{"formula": "MoV", "sg": "Pm-3m", "xc": "TM", "cell volume per atom [Å3/atom]": 14.3}
{"formula": "Ca2Ga3Si", "sg": "Cm", "xc": "PET-OMAD-S (machine-learned potential)", "cell volume per atom [Å3/atom]": 20.0}
{"formula": "L12 PtPd3", "sg": "Pm-3m", "xc": "DFT (r2SCAN)", "cell volume per atom [Å3/atom]": 15.0}
{"formula": "RbNa2NbO4", "sg": "I-42m", "xc": "DFT (r2SCAN)", "cell volume per atom [Å3/atom]": 16.8}
{"formula": "NaHTe", "sg": "C2", "xc": "DFT (r2SCAN)", "remark": "doubtful", "cell volume per atom [Å3/atom]": 31.4}
{"formula": "Ca4CdAs", "sg": "P4/mmm", "xc": "DFT-PBEsol", "cell volume per atom [Å3/atom]": 31.4}
{"formula": "TaNbAs4", "sg": "Cm", "case": "ε_[001] = -1.5%, uniaxial", "xc": "GAM", "cell volume per atom [Å3/atom]": 17.7}
{"formula": "La2O3", "sg": "R-3", "expt.": "La2O3 (Ia-3): volume = 18.62 Å³/atom (diffraction)", "xc": "DFT (LDA)", "cell volume per atom [Å3/atom]": 18.0}